crystal, symmetry, functional, average volume per atom [Å³ per atom], experiment
theta-Al2Cu, I4/mcm, SevenNet-l3i5 (machine-learned potential), 14.9, volume 14.96 Å³/atom (diffraction)
Au3Bi, "Pmmn, #59", PBE, 21.4, -
face-centered cubic Ir, -, PW91, 14.5, volume 14.15 Å³/atom (diffraction)
In5AlPSb5, "P1, #1", MACE-MPA-0 (machine-learned potential), 33.2, -
CsRb5O6, "Imm2, #44", PBE+D3(BJ), 23.0, -
NaLi3Nb4N8, R-3m, MACE-MPA-0 (machine-learned potential), 11.2, -
full-Heusler Ni2MnSn, -, PBEsol, 13.2, volume 13.85 Å³/atom (diffraction)
NaAlGe, P4/nmm, PBE, 21.8, volume 21.46 Å³/atom (diffraction)